First-principles data

When Al<sub>4</sub>SnSb<sub>2</sub>Te (space group I-42m) is calculated with the study of doping limits (r2SCAN+rVV10, against HSE06's band edges), the n-type doping limit below the conduction-band bottom is 0.773 eV and the p-type doping limit above the valence-band top is 0.72 eV. When BaCa<sub>2</sub>MgSi<sub>2</sub>O<sub>8</sub> (space group P-3) is calculated with r²SCAN, the density is 4.09 g/cm³, the energy above competing phases is -8 meV/atom and the cohesive energy is 6.11 eV/atom. When CaLaFeVO6 (space group Pc) is calculated with r²SCAN, the shear modulus is 80 GPa and the Young's modulus is 209 GPa. When Ba<sub>2</sub>Cu<sub>2</sub>HfSe<sub>5</sub> (space group C2/m) is calculated with r2SCANh, the theoretical band gap is 0.8 eV. We ran r2SCAN+rVV10 on Au3TiTe4 (space group P-43m) and found that its density is 8.18 g/cm³, its energy above competing phases is 57 meV/atom, its cohesive energy is 3.55 eV/atom and its states at Fermi level is 0.64 per eV per atom. We ran an optimally tuned hybrid (PBE-based) on Ag2MgGeTe4 (space group I-4) and found that its tuned share of exact exchange at short range is 32.1 % and its spread of the Wannier function that it's tuned on is 3.21 Å². Experiment gives BaCr2O4 (Pmmn) a volume of 13.37 Å³/atom (diffraction). We ran r²SCAN on BaCr<sub>2</sub>O<sub>4</sub> (space group Pmmn) and found that its volume is 13 Å³/atom. When CsYHgSe3 (space group Cmcm) is calculated with HSE06+D3, the magnetic moment is 0.0 μB/atom. When Mn<sub>13</sub>Si<sub>3</sub> (space group P4mm) is calculated with r²SCAN (remark: the magnetic order is undecided), the magnetic moment is 0.0 μB/atom. When K<sub>3</sub>GaV<sub>2</sub>O<sub>8</sub> (space group P-3m1) is calculated with r2SCAN+rVV10, the shear modulus is 40 GPa and the Young's modulus is 99 GPa. We ran HSE06, as a correction to r2SCAN+rVV10 on the (110) surface plane of silver gallium ditelluride (space group I-42d) and found that its ionisation energy by HSE06 is 5.35 eV and its electron affinity by HSE06 is 3.96 eV. When the (011) surface plane of CaNi<sub>2</sub>O<sub>3</sub>(O<sub>2</sub>) (space group Pmmn) is calculated with r²SCAN, the surface energy is 0.8 J/m2. When Sc<sub>2</sub>Se<sub>2</sub>S (space group C2/m) is calculated with r2SCAN+rVV10, the static permittivity that screens a point charge is 21.6. When Ag<sub>2</sub>HgSiSe<sub>4</sub> (space group P1) is calculated with r²SCAN, the volume is 25 Å³/atom. We ran the study of adsorption in BEEF-vdW (on RPBE's structures) on the (001) surface plane of ZrNbB<sub>2</sub> (space group Amm2) and found that its spread of the adsorption energy of H over BEEF-vdW's ensemble is 0.10 eV, its spread of the adsorption energy of OH over BEEF-vdW's ensemble is 0.22 eV and its spread of the adsorption energy of H less that of OH over BEEF-vdW's ensemble is 0.14 eV. When SrLaPt<sub>8</sub>B<sub>2</sub> (space group P6/mmm) is calculated with r²SCAN, the density is 15.03 g/cm³, the energy above competing phases is -16 meV/atom, the cohesive energy is 6.12 eV/atom and the states at Fermi level is 0.28 per eV per atom. When the (110) surface plane of Nd<sub>3</sub>Au<sub>3</sub>Bi<sub>4</sub> (space group I-43d) is calculated with r2SCAN+rVV10 (remark: about 0.3 eV less on a face of like energy; 4f levels left out), the semilocal electron affinity is 4.00 eV and the semilocal ionisation energy is 4.59 eV. When the (132) surface plane of Sc<sub>6</sub>IrAg<sub>5</sub> (space group Cmmm) is calculated with r²SCAN, the surface energy is 1.2 J/m2. When Ca<sub>2</sub>MoO<sub>5</sub> (space group C2) is calculated with r²SCAN, the density is 3.54 g/cm³, the energy above competing phases is 71 meV/atom and the cohesive energy is 5.79 eV/atom. We ran the study of a defect (r2SCAN+rVV10, against HSE06's band edges) on a Fe interstitial defect in 2H-indium monoarsenide and found that its defect's formation energy in mid-gap, under the growth that favours it is 1.83 eV and its interstitial's formation energy in mid-gap, from its element is 1.83 eV. When Mn2Rh3Al (space group Cmmm) is calculated with r²SCAN, the density is 8.98 g/cm³, the energy above competing phases is -2 meV/atom, the cohesive energy is 5.09 eV/atom and the states at Fermi level is 0.39 per eV per atom. We ran r2SCAN+rVV10 on Ga<sub>3</sub>AsTe<sub>2</sub>Se (space group Cm) and found that its theoretical least direct gap is 0.94 eV. When Pt<sub>7</sub>Al (space group Fm-3m) is calculated with r²SCAN, the formation energy is -0.4 eV/atom. We ran r2SCAN+D4 on Ti<sub>3</sub>Te<sub>2</sub> (space group I4/mmm) and found that its volume is 22 Å³/atom.